{"formula": "tetragonal Al2SbP", "sg": "I-42d", "case": "at p = 1 GPa", "xc": "DFT (PBEsol)", "absorption edge at α = 10 μm⁻¹ [eV]": 2.244, "reflectance R at λ = 589 nm [%]": 35.48, "RI at 589 nm": 3.911, "extinction coefficient at 589 nm": 0.357, "RI at 193 nm": 0.994, "extinction coefficient at 193 nm": 2.531}
{"formula": "ScRh4Al3", "sg": "Pmmm", "xc": "PET-OMat-S (machine-learned potential)", "modulus of rigidity (Hill average) [GPa]": 82.97, "E_VRH [GPa]": 214.9, "ν_VRH": 0.295, "vL (polycrystal) [km s⁻¹]": 6.047, "polycrystalline shear wave velocity [km s⁻¹]": 3.260, "elastic Debye temperature θD [K]": 446.5}
{"formula": "triclinic Ga2Zn3CdAg2S8", "sg": "P1", "case": "at p = 4 GPa", "xc": "r2SCAN meta-GGA", "electron band mass [m_e]": 0.19}
{"formula": "Fe2CrMn", "sg": "Fm-3m", "xc": "MACE-MPA-0 (machine-learned potential)", "lowest zone-centre optic mode frequency (negative when imaginary) [cm-1]": 165.0}
{"formula": "monoclinic VIn2F6", "sg": "C2/m", "case": "AFM stacking of FM (110) layers", "xc": "PBE0", "largest single-site spin moment (m_max) [Bohr magnetons]": 1.017}
{"formula": "tetragonal CuSrSF", "sg": "P4/nmm", "case": "uniaxial strain ∥ [001]: -2.4%", "experimental value": "unstrained CuSrSF (P4/nmm): band gap 3.1 eV", "xc": "M08-SO", "calculated band gap [eV]": 5.43}
{"formula": "monoclinic BiCo2AsS2", "sg": "P2_1", "xc": "PBEsol+U", "calculated minimum vertical band gap [eV]": 0.781}
{"formula": "tetragonal Ta2ZrC3", "sg": "I4/mmm", "xc": "DFT (PBEsol)", "density of electronic states g(E) within roughly 0.2 eV on either side of the Fermi level [states/eV per atom]": 0.298}